Computed values

Q: What does PBEsol+U give for tetragonal SmFeSi (samarium iron silicide) (P4/nmm, #129)?
A: The magnetic moment is 2.0 Bohr magnetons per atom.
Experimentally, it has a saturation moment per atom of 0.1 μB (PbFCl type).

Q: What does r2SCAN give for tetragonal Pt-Ni compound Pt3Ni5 (I-4m2, #119) (lattice parameters set to Pt3Pd5 values)?
A: The magnetic moment is 0.7 Bohr magnetons per atom.

Q: What does PBEsol give for tetragonal Mn-Fe-Pt-Ni compound Mn3Fe3Pt2Ni2 (P4mm, #99) (P = 1.5 GPa)?
A: The magnetic moment is 1.8 Bohr magnetons per atom.

Task: estimate the r2SCAN result for hexagonal Fe-Ir compound FeIr3 (P6_3/mmc, #194) (remark: not the ground state).
Answer: magnetic moment 0.8 Bohr magnetons per atom

Task: estimate the r2SCAN result for monoclinic Cr-Pd-Au compound CrPd6Au2 (C2/m, #12).
Answer: magnetic moment 0.4 Bohr magnetons per atom

Task: estimate the MS2 result for tetragonal NbCo3Ge2 (niobium cobalt germanide) (P4/mmm, #123).
Answer: magnetic moment 0.4 Bohr magnetons per atom

Q: What does rVV10 give for C6H6Cl6FeO9Ru2 (P-1)?
A: The magnetic moment is 0.1 Bohr magnetons per atom.

Task: estimate the rMS-RPBEl result for Co2PdPt4 (I4mm).
Answer: magnetic moment 0.7 Bohr magnetons per atom

Task: estimate the HSE06 result for triclinic Cd2CoC10N4O8H14Cl4 (P-1, #2).
Answer: magnetic moment 0.1 Bohr magnetons per atom

Task: estimate the PBEsol result for orthorhombic PuCo2Si2 (plutonium cobalt silicide) (Fmmm, #69) (+0.75% axial strain in the [100] direction).
Answer: magnetic moment 0.0 Bohr magnetons per atom

Task: estimate the LDA result for L10 NiPt (shear strain of +1.5% between the [001] and [100] directions).
Answer: magnetic moment 0.4 Bohr magnetons per atom
In experiments on unstrained Ni0.5Pt0.5 (alloy, Fm-3m), the saturation moment per atom is 0.22 μB (average moment per atom).

Q: What does HSE06 give for tetragonal KGdTe4 (potassium gadolinium telluride) (P4/nbm, #125)?
A: The magnetic moment is 1.2 Bohr magnetons per atom.

Task: estimate the r2SCAN result for cubic FeF3 (Pm-3m, #221) (uudd state).
Answer: magnetic moment 0.0 Bohr magnetons per atom

Q: What does PBEsol give for orthorhombic Nb-W-Co-Ni compound Nb2WCo5Ni4 (Pmm2, #25)?
A: The magnetic moment is 0.0 Bohr magnetons per atom.

Q: What does PBEsol give for rhombohedral Fe-Ni-Ga compound Fe4NiGa2 (R-3m, #166) (+1.5% biaxial (0001) strain at constant perpendicular cell length)?
A: The magnetic moment is 1.2 Bohr magnetons per atom.

Task: estimate the r²SCAN+D3(BJ) result for ErSeI (Pmmn) (+0.5% biaxial strain in the (001) plane) (remark: not the ground state).
Answer: magnetic moment 1.0 Bohr magnetons per atom

Q: What does r2SCAN give for cubic Zr-Nb-Mn compound ZrNbMn4 (F-43m, #216) (moments aligned in the same direction)?
A: The magnetic moment is 0.9 Bohr magnetons per atom.

Q: What does r2SCAN give for tetragonal Co-Cu-Ag compound CoCuAg (I4mm, #107) (P = 8 GPa)?
A: The magnetic moment is 0.6 Bohr magnetons per atom.

Q: What does TM give for ScMnPt2 (P4/mmm)?
A: The magnetic moment is 1.0 Bohr magnetons per atom.

Task: estimate the rev-vdW-DF2 result for Hf2VS2Se4 (P3m1).
Answer: magnetic moment 0.1 Bohr magnetons per atom

Task: estimate the rVV10 result for triclinic C12H10CuN12 (P-1, #2) (biaxial ε∥ = -0.75%, (001) plane).
Answer: magnetic moment 0.0 Bohr magnetons per atom

Q: What does SOGGA11 give for cubic Ba2NdRuO6 (barium neodymium ruthenium oxide) (Fm-3m, #225) (remark: doubtful)?
A: The magnetic moment is 0.0 Bohr magnetons per atom.

Task: estimate the PBEsol result for tetragonal InRhCo2C (indium rhodium cobalt carbide) (P4/mmm, #123) (lattice parameters set to MgRhCo2C values).
Answer: magnetic moment 0.0 Bohr magnetons per atom

Q: What does HSE06 give for monoclinic TiCr2S6 (titanium chromium sulfide) (C2/m, #12) (-1.5% axial strain in the [010] direction)?
A: The magnetic moment is 0.5 Bohr magnetons per atom.